Simulation summary

| Formula | Symmetry | Case | Functional | Remark | Calculated bandgap [eV] | experimental value |
|---|---|---|---|---|---|---|
| C2N2Nb3Zr | P3m1 | - | LAK | - | 0.00 | - |
| Sn5MgO6 | P4mm | +0.75% biaxial strain in the (001) plane | rev-vdW-DF2 | - | 0.78 | - |
| O2SnZn | P4mm | - | HSE06@PBE | - | 2.26 | - |
| Bi2Se2Te | - | two-dimensional (2D) nanosheet | HSE06@PBE | - | 1.59 | - |
| 4H-SiC | P63mc | +1.2% biaxial strain in the (0001) plane | HSE06@PBE | - | 3.17 | unstrained SiC (4H, P63mc): band gap = 3.2 eV (300 K) |
| ordered Sn0.5Ge0.5 | R3m | under biaxial strain of +3% in the (0001) plane | r²SCAN | - | 0.00 | - |
| Sc3InN4 | P-43m | +1% biaxial strain in the (111) plane | PBEsol0 | - | 3.79 | - |
| HfO6Pb2Ti | Pmm2 | - | HSE06 | - | 3.62 | - |
| ScAlN2 | P3m1 | +1.5% uniaxial strain along [0001] | PBEsol | - | 3.15 | - |
| rock-salt MgSe | - | - | GW (G₀W₀@PBE) | - | 2.97 | MgSe (zinc blende, F-43m): band gap = 4.05 eV (300 K) |
| AlCd2InO5 | P6_3/mmc | - | PBE0 | - | 2.39 | - |
| WVS3Te | P3m1 | - | LDA | - | 0.00 | - |
| GeSSeSn | Pm | +2% (001) biaxial strain, out-of-plane dimension fixed | HSE06@PBE | - | 1.35 | - |
| Ge3Se2SnTe2 | C2/m | - | r²SCAN | doubtful: the gap is so narrow that the bands may be crossed or inverted | 0.13 | - |
| ZrMoTe4 | P-6m2 | - | rev-vdW-DF2 | - | 0.00 | - |
| 1T-HfSe2 | - | under biaxial strain of +0.8% in the (0001) plane | B3PW91 | - | 1.44 | unstrained HfSe2 (1T octahedral layered, P-3m1): band gap = 1.13 eV |
| SnGeSiN4 | Pm | - | PBEsol | - | 1.69 | - |
| K4ZnP2 | C2221 | +4.5% biaxial strain in the (001) plane, other dimensions held | TPSS | - | 1.10 | - |
| IrPtGe2 | Pmn21 | +0.8% biaxial strain in the (001) plane | PBEsol | - | 0.00 | - |
| ordered Ge2.5Si0.5N4 | I-4 | - | PBE | - | 1.99 | - |
| C2TaW3 | P6_3/mmc | at a pressure of 12 GPa | PBEsol | - | 0.00 | - |
| Al3AsSb2 | I-4m2 | - | HSE06@PBE | - | 1.53 | - |
| Hf2LaO6Rb | P4/mmm | - | WC | - | 3.38 | - |
| SSe5 | P1 | uniaxial strain ∥ [001]: +2%, transverse dimensions constant | GW (G₀W₀@PBE) | - | 1.68 | - |
| Ba2CuSe3 | P-6 | - | r²SCAN | - | 0.00 | - |
| HfO4Si | P-42_1m | at a pressure of 5 GPa | HSE06 | - | 4.88 | HfO4Si (amorphous) at ambient pressure: band gap = 6.0 eV |
| AlFeLa2O6 | R-3 | under biaxial strain of +1.5% in the (0001) plane | r²SCAN+rVV10 | not the ground state | 1.72 | - |
| GeMg6SiSn | Imm2 | under biaxial strain of +0.8% in the (010) plane | PBEsol | doubtful: the gap is so narrow that the bands may be crossed or inverted | 0.07 | - |
| wurtzite GaN | - | +1.8% [0001]/[11-20] shear strain | WC | - | 1.61 | unstrained GaN (2H, P63mc): band gap = 3.4 eV |
| Cs2FeCdGe6N6 | Fm-3m | - | HSE06 | - | 2.78 | - |
| h-BN | P6_3/mmc | ε_[11-20] = -1%, uniaxial | GW (G₀W₀@PBE) | - | 5.15 | unstrained BN (hexagonal, P63/mmc): band gap = 5.96 eV (quasi-direct) |
| GeNa6Te | Pmmm | - | PBE | - | 0.00 | - |